Computed values

Task: estimate the r²SCAN+rVV10 result for GaAlTe3 in Cc.
Answer: calculated bandgap 1.3 eV

Task: estimate the HSE06 hybrid DFT result for MnAlCl6 in P1.
Answer: calculated bandgap 1.9 eV

Q: What does HSE06 hybrid DFT give for Bi16Al31NbSb16 in C2, no. 5?
A: The calculated bandgap is 1.4 eV.

Q: What does HSE06 hybrid DFT give for Cu2MgSiSeS3 in Pmn21?
A: The calculated bandgap is 2.7 eV.

Task: estimate the r²SCANh result for Cd16Hg15PbO32 in C2/m, no. 12.
Answer: calculated bandgap 1.6 eV

Task: estimate the HSE06 hybrid DFT result for ordered Hf0.75Ti0.25O2 in I-42m, no. 121.
Answer: calculated bandgap 5.2 eV

Task: estimate the HSE06 hybrid DFT result for SbAs3Te6 in P21/m, no. 11.
Answer: calculated bandgap 0.4 eV

Task: estimate the r²SCAN+D4 result for GeSb4Se7 in P-3m1.
Answer: calculated bandgap 0.3 eV

Task: estimate the HSE06 hybrid DFT result for barium zirconium borate in R-3c, no. 167.
Answer: calculated bandgap 6.2 eV

Q: What does HSE06 hybrid DFT give for ordered CdTe0.75Se0.25 in I-42m, no. 121?
A: The calculated bandgap is 1.5 eV.

Q: What does r²SCANh give for Ag3La12TlGe4S28 in P3, no. 143?
A: The calculated bandgap is 1.7 eV.

Task: estimate the revTPSS result for Al19Co6 in C2/m, no. 12.
Answer: calculated bandgap 0.0 eV

In experiments on ZrCuKS3 (Cmcm), the optical gap is 1.4 eV (at an unstated temperature, by diffuse reflectance, on a powder).
Task: estimate the r2SCAN meta-GGA result for ZrCuKS3 in Cmcm, no. 63.
Answer: calculated bandgap 0.9 eV

Q: What does HSE06 hybrid DFT give for TiK16Si7Se8S16 in Cm, no. 8?
A: The calculated bandgap is 3.0 eV.

Q: What does r2SCAN meta-GGA give for Pd5Ta in Cmmm, no. 65?
A: The calculated bandgap is 0.0 eV.

Task: estimate the HSE06 hybrid DFT result for VAl31O48 in R3, no. 146.
Answer: calculated bandgap 3.5 eV

Q: What does HSE06 hybrid DFT give for LiScSiO4 in Pnma?
A: The calculated bandgap is 6.7 eV.

Task: estimate the HSE06 hybrid DFT result for melilite-type Be2Ho2SiO7 (remark: 4f levels left out).
Answer: calculated bandgap 6.9 eV

When SrIn2O4 (Pnma) is measured, the band gap is 3.6 eV (tunnel structure).
Task: estimate the HSE06 hybrid DFT result for CaFe2O4-type strontium indium oxide.
Answer: calculated bandgap 3.5 eV

Task: estimate the evGW0 result for spinel ZnGa2O4 in Fd-3m.
Answer: calculated bandgap 5.3 eV

Q: What does r2SCAN meta-GGA give for AlScSi in Cmcm, no. 63?
A: The calculated bandgap is 0.0 eV.

Task: estimate the r²SCANh result for Ca16Ge15O48C in P-1, no. 2.
Answer: calculated bandgap 3.6 eV

Q: What does HSE06 hybrid DFT give for Pb3BaO4 in P-3m1, no. 164?
A: The calculated bandgap is 2.4 eV.

Task: estimate the HSE06 hybrid DFT result for Al2PbS4 in Cccm, no. 66.
Answer: calculated bandgap 3.5 eV

Q: What does r2SCAN meta-GGA give for InHfIr2 in I4/mmm, no. 139?
A: The calculated bandgap is 0.0 eV.

Measurements on CaMnO3 (Pnma) find an optical gap of 1.55 eV (at room temperature, from the onset of optical conductivity).
Task: estimate the HSE06 hybrid DFT result for CaMnO3 in Pnma.
Answer: calculated bandgap 2.6 eV

Task: estimate the HSE06 hybrid DFT result for Ag5SiO4 in Pnnm, no. 58.
Answer: calculated bandgap 1.5 eV

Q: What does G0W0 with spin-orbit coupling give for SnZnSbP in Cc, no. 9?
A: The calculated bandgap is 0.8 eV.

Task: estimate the r²SCANh result for Nb8ZrY7O32 in P1, no. 1.
Answer: calculated bandgap 1.1 eV

Task: estimate the HSE06 hybrid DFT result for ordered Sn0.8Ge0.2Te0.8Se0.2 in R3m, no. 160.
Answer: calculated bandgap 0.3 eV

Q: What does r²SCAN+rVV10 give for NbLi7O6 in P1, no. 1?
A: The calculated bandgap is 4.3 eV.

Q: What does HSE06 hybrid DFT give for Ge5As2Te8 in C2, no. 5?
A: The calculated bandgap is 0.5 eV.